r2SCAN+rVV10 predicts that triclinic Nb<sub>4</sub>InCs<sub>11</sub>Te<sub>4</sub>S<sub>12</sub> (space group P1, #1) has an atomic volume of 37.7 Å³/atom.
r2SCAN predicts that orthorhombic Mn<sub>5</sub>Ge (space group Cmmm, #65) has an atomic volume of 13.9 Å³/atom.
In the lab, Ba2Ge (Pnma) shows a volume of 38.42 Å³/atom (diffraction). r2SCAN predicts that cubic Ba<sub>2</sub>Ge (space group Fm-3m, #225) has an atomic volume of 43.0 Å³/atom.
r2SCAN+rVV10 gives monoclinic Hf<sub>6</sub>Sc<sub>23</sub>MgCsSe<sub>32</sub>S<sub>16</sub> (space group P2/m, #10) an atomic volume of 26.0 Å³/atom.
r2SCAN gives orthorhombic Si<sub>3</sub>CO<sub>4</sub> (space group Cmcm, #63) an atomic volume of 12.0 Å³/atom.
r2SCAN gives hexagonal SnY<sub>3</sub>N (space group P6<sub>3</sub>/mmc, #194) an atomic volume of 22.6 Å³/atom.
HSE06 gives tetragonal TiHfSc<sub>2</sub>LiN<sub>5</sub> (space group P4<sub>1</sub>, #76) an atomic volume of 10.8 Å³/atom.
In experiments on Re3B (Cmcm), the volume is 12.21 Å³/atom (diffraction). r2SCAN gives orthorhombic Re<sub>3</sub>B (space group Cmcm, #63) an atomic volume of 12.3 Å³/atom.
r2SCAN gives hexagonal CuTiGe (space group P-62m, #189) an atomic volume of 14.5 Å³/atom.
HSEsol gives Cd16Zn16OTe31 (space group Cmm2) an atomic volume of 30.1 Å³/atom.
r2SCAN+rVV10 predicts that monoclinic Sc<sub>8</sub>Rb<sub>3</sub>S<sub>12</sub> (space group P2/m, #10) (no spin) has an atomic volume of 22.5 Å³/atom.
r2SCAN gives hexagonal Bi<sub>18</sub>Zr<sub>27</sub>Cs<sub>2</sub>N<sub>18</sub> (space group P-6m2, #187) an atomic volume of 22.6 Å³/atom.